crystal & case & method & remark & result & experiment \\
\hline
B2 CoFe & - & DFT-PBEsol & - & V/N 11.0 Å³/atom & volume 11.66 Å³/atom (diffraction) \\
SnGeSeTe & nanosheet, +1.6% uniaxial strain along the shortest lattice vector, other dimensions fixed & rev-vdW-DF2 & doubtful & electron affinity 3.48 eV & - \\